Crystal  Symmetry  Case  Method  Remark  Result  measured
D024 TiPd3  P6_3/mmc  point defect Co(Pd) (site 1 of 2), on 1 of 36 sublattice sites  HISS  -  density of states within about 0.4 eV of the Fermi level 0.178 states/eV per atom  -
Ga3AlB11P15  P1  -  DFT-HSE06  -  lattice constant a 5.827 Å; lattice constant b 8.235 Å; lattice constant c 8.990 Å  -
ScOCl (scandium oxide chloride)  Pmmn  sheet, 2L  DFT (LDA)  -  cleavage energy 0.2 J/m²  -
PdF4 (palladium(IV) fluoride)  Fdd2  (100) face, d_slab = 11.5 Å  DFT-PBEsol  -  electron affinity 8.6 eV  -
SrLa2  I4/mmm  -  DFT-HSE06  -  density of states within about 0.2 eV of the Fermi level 1.054 states/eV per atom; mean Fermi velocity 3.346 10⁵ m/s  -
KHBrI  Pm  -  rVV10  -  calculated widest gap near the Fermi level 3.387 eV; calculated gap between filled and empty levels 3.387 eV  -
SnSi3  P-4m2  -  DFT-PBEsol  -  volume 23 Å³ per atom  -
Cd5HgSe3Te3  P3m1  point defect Va(Te)^{0} (site 3 of 3), 36 atoms per supercell, pure elements as reference  MACE-MPA-0 (machine-learned potential)  -  formation energy 2.7 eV  -
WMoSe2Te2  Cm  sheet, 1-layer  r²SCAN+D3(BJ)  -  hole mass (harmonic mean over directions) 0.513 m_e  -
Ag8Al  I4/mmm  (100) surface, 4.3 Å film  PET-OMAD-S (machine-learned potential)  -  surface energy 1.3 J/m²  -
InVO4 (indium orthovanadate)  Pnc2  point defect Va(V)^{0}, 24-site supercell  DFT-HSE06  doubtful  calculated widest gap near the Fermi level 0.945 eV  -
Rb3Li3ZnCd2S6  F222  -  evGW0@r²SCAN  -  calculated band gap 3.9 eV  -
HfSnS2Te2  P3m1  Cl substituting for Te (site 4 of 4), 1 in 12  r²SCAN+D3(BJ)+SOC  doubtful: it includes the strain energy of another functional's geometry  substitution energy -1.2 eV  -
ScNiCuSn  F-43m  -  PET-OMat-S (machine-learned potential)  -  volume 16 Å³ per atom  -
Ba2Al(10-10)  P-62m  d_slab = 22.7 Å  HSE03  doubtful: it includes the strain energy of another functional's geometry  surface energy 0.4 J/m²  -
Mn3Ga2Al2  -  (100) film, ca. 8 Å thick, in the ordered crystal's own setting, outermost Al sites occupied by Tl  DFT-r2SCAN  -  density of states within about 0.2 eV of the Fermi level 0.474 states/eV per atom; spin polarisation near the Fermi level -28.61 %; largest spin moment on one atom 3.821 μB  -
ZrSnS4  C2/m  point defect Sn(i)^{0}, 36-site supercell  r²SCAN+D3(BJ)-ATM  -  calculated widest gap near the Fermi level 0.248 eV; calculated gap between filled and empty levels 0.000 eV  -
Mg6Ir  Cmcm  -  SG4  -  density of states within about 0.4 eV of the Fermi level 0.454 states/eV per atom  -
TlInSc2O4  Cm  -  SevenNet-l3i5+D3(BJ) (machine-learned potential)  -  energy of mixing from TlScO2 and InScO2 in the Ima2 structure -2.963 meV/atom  -
WN (tungsten mononitride)  Cmcm  -  PET-OMat-S (machine-learned potential)  -  volume 10 Å³ per atom  WN (P-6m2): volume 10.23 Å³/atom (diffraction)
Co3CuAl4(110)  P4/mmm  d_slab = 6.0 Å  BEEF-vdW  doubtful: it includes the strain energy of another functional's geometry  surface energy 2.0 J/m²  -
TaSn2S4Se2  C2/m  point defect Se(i)^{0}, 27 atoms per supercell, pure elements as reference  r²SCAN+SOC  doubtful: it includes the strain energy of another functional's geometry  formation energy 1.7 eV  -
CuAuSn(110)  F-43m  d_slab = 6.4 Å  DFT-HSE06  -  calculated band gap 0.0 eV  -
NiCu  C2/m  -  MEAM (force field)  -  volume 11 Å³ per atom  -
Ti3Zn3N  Fd-3m  S substituting for N, 1 in 4  SevenNet-l3i5 (machine-learned potential)  -  substitution energy 1.0 eV  -
InSiTe3  P-31m  point defect Mg(In), on 1 of 6 sublattice sites  rev-vdW-DF2  doubtful  substitution energy -0.7 eV  -
Mg6GaAl  P4/mmm  -  DFT (LDA)  doubtful  density of states within about 0.4 eV of the Fermi level 0.374 states/eV per atom  -
NaFeGe2O6 pyroxene(001)  -  d_slab = 10.5 Å  r²SCAN+rVV10  not the ground state  largest spin moment on one atom 3.978 μB  -
Zr2Sn  Pnma  -  r²SCAN+SOC  -  formation energy -0.5 eV per atom  -
AgMnTiS4  Imma  point defect Cu(Ag), on 1 of 4 sublattice sites  DFT-r2SCAN  -  density of states within about 0.4 eV of the Fermi level 0.340 states/eV per atom; net spin moment of the cell 0.005 μB; largest spin moment on one atom 3.598 μB  -
Fe2Ru3Co4Ni  Pm  -  PBEsol+SOC  -  magnetic moment 1.0 μB per atom  -
BaCu6SeTe6  P2  point defect Bi(Te) (site 2 of 4), on 1 of 12 sublattice sites  SevenNet-0+D3(BJ) (machine-learned potential)  -  substitution energy 0.6 eV  -